DFT results

a (11-20)-oriented trigonal CaPb2Te3 surface (P-3m1, no. 164) (11.3 Å thick film) was studied in HISS, where its VBM depth below vacuum equals 4.95 eV. The (001) surface of Bi2SSe2 (Pnma) (17.3 Å film) was studied in r2SCAN, where its electron affinity (EA) equals 4.23 eV. Within r2SCAN, a neutral Mg vacancy (next to 4 Mg and 4 Zn) in Mg2ScZn (F-43m) (32-atom cell) is found to have a mean outward NN displacement Δr around the defect of -0.399 angstrom and a maximum host-atom displacement of 0.800 angstrom. Within PET-OMAD-S (machine-learned potential), the (010) surface of Y2IrGe (P21/m) (8.2 Å film) is found to have a surface energy σ of 1.33 J/m². Measurements on Ru (P63/mmc) find a work function of 5.51 eV ((0001) face). A (0001) slab of rhombohedral Ru (elemental ruthenium) (R-3m, no. 166) (17.1 Å thick film) was studied in rev-vdW-DF2, where its work function φ equals 5.23 eV. a (1 1 0)-oriented monoclinic SrY4Se5 surface (C2/m, no. 12) (7.7 Å thick film) was studied in HSE06, where its work function φ equals 3.30 eV. A neutral Co-on-Y antisite in LaYCo2 (Amm2) (28-atom cell) was studied in HSE06, where its N(E) within ~0.4 eV of EF equals 0.548 states/eV per atom, its electron spin polarization in an energy window around EF equals -8.11 %, its net μ_spin per cell equals 14.91 μB and its largest single-site spin moment (m_max) equals 2.241 μB. Within HSE06, a (110) film of Rh8Pt (about 11 Å thick ({100} on the underlying cubic axes), with Co for the outermost Rh) is found to have a net magnetization of 0.93 μ_B/atom.